crystal & space group & system & functional & remark & result & experiment \\
\hline
SnPbAuI7 & P1 & - & DFT-r2SCAN & - & a-axis lattice constant 4.660 angstrom; cell parameter along the b axis 7.612 angstrom; lattice parameter c 12.42 angstrom; density 5.742 g/cm3; nearest-neighbor distance averaged over all atoms 2.880 angstrom & - \\
PbSnSSe & R3m & - & DFT-r2SCAN & - & a-axis lattice constant 4.236 angstrom; lattice parameter c 41.90 angstrom; density 6.686 g/cm3; nearest-neighbor distance averaged over all atoms 2.923 angstrom; distance from lead to the closest atom in its first coordination shell 2.909 angstrom; distance from lead to the furthest atom in its first coordination sphere 3.096 angstrom & - \\
C54 TiSi2 & Fddd & -1.2% biaxial strain in the (001) plane & DFT-r2SCAN & - & a-axis lattice constant 4.719 angstrom; cell parameter along the b axis 8.127 angstrom; lattice parameter c 8.553 angstrom; density 4.213 g/cm3; nearest-neighbor distance averaged over all atoms 2.525 angstrom; distance from titanium to the closest atom in its first coordination shell 2.545 angstrom & TiSi2 (Fddd): a = 4.8, b = 8.27, c = 8.55 Å (quoted from Rosenkranz and Frommeyer, on the paper's own axes); unstrained TiSi2 (Fddd): density 4.12 g/cm³ (X-ray density) \\
MnCr2SnO6 & R3 & - & DFT-r2SCAN & - & a-axis lattice constant 5.169 angstrom; lattice parameter c 13.82 angstrom; density 5.821 g/cm3; nearest-neighbor distance averaged over all atoms 1.993 angstrom & - \\
Ca2N2Se & C2/c & - & DFT-r2SCAN & doubtful: two programs disagree under PBEsol & a-axis lattice constant 13.96 angstrom; cell parameter along the b axis 4.069 angstrom; lattice parameter c 6.859 angstrom; lattice angle β of the conventional cell 105.9 deg; Se–neighbour distance averaged over the 6 closest atoms 2.907 angstrom & - \\
ZnSiN2 & R3m & at 9 GPa & DFT-r2SCAN & - & a-axis lattice constant 3.011 angstrom; lattice parameter c 15.34 angstrom; density 5.024 g/cm3; nearest-neighbor distance averaged over all atoms 1.756 angstrom; distance from nitrogen to the closest atom in its first coordination shell 1.631 angstrom; distance from nitrogen to the furthest atom in its first coordination sphere 2.052 angstrom & - \\
L12 Ni3In & - & - & DFT-r2SCAN & - & a-axis lattice constant 3.699 angstrom; density 9.546 g/cm3; nearest-neighbor distance averaged over all atoms 2.615 angstrom; distance from indium to the closest atom in its first coordination shell 2.615 angstrom; distance from indium to the furthest atom in its first coordination sphere 2.615 angstrom & a = 3.75 Å (powder) \\
Ti2ZrVGe2 & P-4m2 & -1.5% biaxial strain in the (001) plane & DFT-r2SCAN & - & a-axis lattice constant 3.667 angstrom; lattice parameter c 7.330 angstrom; density 6.456 g/cm3; nearest-neighbor distance averaged over all atoms 2.610 angstrom; distance from germanium to the closest atom in its first coordination shell 2.618 angstrom; distance from germanium to the furthest atom in its first coordination sphere 2.744 angstrom & - \\
SnSTe & C2/m & +1.6% biaxial strain in the (100) plane & r2SCAN+rVV10 & - & a-axis lattice constant 13.14 angstrom; cell parameter along the b axis 3.930 angstrom; lattice parameter c 6.824 angstrom; density 5.277 g/cm3; nearest-neighbor distance averaged over all atoms 2.725 angstrom; distance from tin to the closest atom in its first coordination shell 2.632 angstrom & - \\
TiAl3-type Pd3In & I4/mmm & at 5 GPa & DFT-r2SCAN & - & a-axis lattice constant 4.081 angstrom; lattice parameter c 7.460 angstrom; density 11.60 g/cm3; nearest-neighbor distance averaged over all atoms 2.764 angstrom; distance from palladium to the closest atom in its first coordination shell 2.764 angstrom; distance from palladium to the furthest atom in its first coordination sphere 2.886 angstrom & Pd3In (I4/mmm) at ambient pressure: a = 4.1, c = 7.476 Å \\
Na2PdH6 & Fm-3m & - & DFT-r2SCAN & - & a-axis lattice constant 7.268 angstrom; density 2.741 g/cm3; nearest-neighbor distance averaged over all atoms 1.835 angstrom & - \\
Mg2HgZn2S5 & I-4m2 & at 1.5 GPa & DFT-r2SCAN & - & a-axis lattice constant 3.917 angstrom; lattice parameter c 28.06 angstrom; density 4.168 g/cm3; nearest-neighbor distance averaged over all atoms 2.382 angstrom; average distance from the S site to its 4 nearest neighbors 2.411 angstrom & - \\
MgCd4Se5 & R3m & - & DFT-r2SCAN & - & a-axis lattice constant 4.312 angstrom; lattice parameter c 52.77 angstrom; density 5.093 g/cm3; nearest-neighbor distance averaged over all atoms 2.630 angstrom & - \\
Ca2SnO4 & Pbam & +3% biaxial strain in the (001) plane & DFT-HSE06 & - & a-axis lattice constant 5.909 angstrom; cell parameter along the b axis 10.03 angstrom; lattice parameter c 3.214 angstrom; density 4.582 g/cm3; nearest-neighbor distance averaged over all atoms 2.171 angstrom; distance from calcium to the closest atom in its first coordination shell 2.377 angstrom & Ca2SnO4 (orthorhombic Pb2PtO4-type, Pbam): a = 5.75, b = 9.699, c = 3.266 Å (powder XRD, on the paper's own axes) \\
TlGaSSe & C2/m & -3% uniaxial strain along [100] & r2SCAN+rVV10 & - & a-axis lattice constant 10.41 angstrom; cell parameter along the b axis 3.907 angstrom; lattice parameter c 10.38 angstrom; density 6.376 g/cm3; nearest-neighbor distance averaged over all atoms 2.507 angstrom; distance from selenium to the closest atom in its first coordination shell 2.643 angstrom & - \\
Li3RhO4 & Cmmm & - & DFT-HSE06 & - & a-axis lattice constant 5.918 angstrom; cell parameter along the b axis 7.933 angstrom; lattice parameter c 2.980 angstrom; density 4.457 g/cm3; nearest-neighbor distance averaged over all atoms 1.952 angstrom; distance from lithium to the closest atom in its first coordination shell 1.988 angstrom & - \\